Computed values

LaNbO4 (lanthanum niobate) (No. 36) / r2SCAN / volume per atom 13.7 Å³ per atom [experiment: LaNbO4 (C2/c): volume 13.95 Å³/atom (diffraction)]